A neutral Cd vacancy (next to 2 Cl and 4 O) in Cd5B3O9Cl (Cm) (36-atom cell) was studied in DD-r2SCANH, where its calculated largest Eg near the Fermi energy equals 3.309 eV, its calculated HOMO-LUMO energy gap ΔEHL equals 1.136 eV, its net magnetic moment of the simulation cell (spin only) equals 2 μ_B and its highest spin moment of any atom equals 0.369 μ_B.
Within HSE06 hybrid DFT, an Ag dopant on a Zn site in rock-salt zinc(II) oxide (No. 225) (on 1 of 16 sublattice sites) (remark: doubtful: a hybrid seldom loses a moment, so this one has probably kept a false state from its start) is found to have a calculated largest Eg near the Fermi energy of 1.389 eV, a calculated HOMO-LUMO energy gap ΔEHL of 0.000 eV, a net magnetic moment of the simulation cell (spin only) of 0.000 μ_B and a highest spin moment of any atom of 0.000 μ_B. Measurements on undoped ZnO (P63mc) find a band gap of 3.4 eV (0 K).
Within r2SCAN+rVV10, a B dopant on an Al site in tialite (aluminium titanate) (on 1 of 12 sublattice sites) is found to have a calculated largest Eg near the Fermi energy of 3.407 eV and a calculated HOMO-LUMO energy gap ΔEHL of 3.407 eV.
Within DD-RSH-CAM, O substituting for F (site 1 of 6) in MgScAg2F7 (Imm2) (1 in 28) is found to have a calculated largest Eg near the Fermi energy of 6.045 eV, a calculated HOMO-LUMO energy gap ΔEHL of 6.045 eV, a net magnetic moment of the simulation cell (spin only) of 1 μ_B and a highest spin moment of any atom of 0.759 μ_B.
A Ga dopant on a Zn site (site 3 of 3) in monoclinic ordered Mg0.25Zn0.75O (No. 9) (on 1 of 12 sublattice sites) was studied in HSE06 hybrid DFT, where its calculated largest Eg near the Fermi energy equals 2.725 eV and its calculated HOMO-LUMO energy gap ΔEHL equals 0.000 eV. As measured, Mg0.25Zn0.75O (alloy, P63mc) has a band gap of 3.83 eV (film, optical absorption).
Within HSE06 hybrid DFT, a neutral Pb-on-Sn antisite defect in monoclinic O6PbSnSr2 (No. 14) (supercell of 40 atoms) is found to have a calculated largest Eg near the Fermi energy of 2.034 eV and a calculated HOMO-LUMO energy gap ΔEHL of 2.034 eV.
Within HSE06 hybrid DFT, a neutral vacancy on the Si sublattice (site 3 of 3) in tetragonal Fe4Si3Ti (No. 123) (supercell of 32 atoms) is found to have a calculated largest Eg near the Fermi energy of 0.614 eV and a calculated HOMO-LUMO energy gap ΔEHL of 0.000 eV.
Within GGA-PBEsol, tetragonal digallium pentatelluride (No. 87) is found to have a calculated largest Eg near the Fermi energy of 0.756 eV and a calculated HOMO-LUMO energy gap ΔEHL of 0.756 eV. In the lab, Ga2Te5 (I4/m) shows a smallest direct gap of 1.36 eV (film, optical absorption corrected for scattering).
Within DD-RSH-CAM, Te substituting for W in Ba3W2O9 (R-3c) (1 in 4) is found to have a calculated largest Eg near the Fermi energy of 6.556 eV and a calculated HOMO-LUMO energy gap ΔEHL of 6.556 eV.
orthorhombic magnesium aluminum oxide (No. 63) was studied in DD-r2SCANH, where its calculated largest Eg near the Fermi energy equals 9.276 eV and its calculated HOMO-LUMO energy gap ΔEHL equals 9.276 eV.
A nanosheet of AcITl was studied in HISS, where its calculated largest Eg near the Fermi energy equals 0.769 eV and its calculated HOMO-LUMO energy gap ΔEHL equals 0.769 eV.
A neutral Ga-on-Sc antisite defect (site 1 of 2) in monoclinic GaN6Sc2Y3 (No. 8) (supercell of 36 atoms) was studied in revPBE0, where its calculated largest Eg near the Fermi energy equals 2.632 eV and its calculated HOMO-LUMO energy gap ΔEHL equals 2.632 eV.
Sn substituting for Mo in MgMoN2 (P63/mmc) (1 in 8) was studied in r2SCAN meta-GGA, where its calculated largest Eg near the Fermi energy equals 0.431 eV and its calculated HOMO-LUMO energy gap ΔEHL equals 0.000 eV.
Within r2SCAN meta-GGA, monoclinic AlPSe3 (No. 12) is found to have a calculated largest Eg near the Fermi energy of 0.911 eV and a calculated HOMO-LUMO energy gap ΔEHL of 0.911 eV.
A B dopant on a Zn site (site 2 of 3) in 6H-zinc(II) sulfide (on 1 of 18 sublattice sites) was studied in HSE06 hybrid DFT (remark: doubtful: the k-mesh, or the interpolation on it, may be too coarse), where its calculated largest Eg near the Fermi energy equals 2.855 eV and its calculated HOMO-LUMO energy gap ΔEHL equals 0.000 eV. In the lab, undoped ZnS (6H, P63mc) shows a band gap of 3.84 eV.
ilmenite-type zinc metastannate (No. 148) was studied in DD-r2SCANH, where its calculated largest Eg near the Fermi energy equals 4.355 eV and its calculated HOMO-LUMO energy gap ΔEHL equals 4.355 eV. As measured, it has a band gap of 3.7 eV (powder, optical absorption).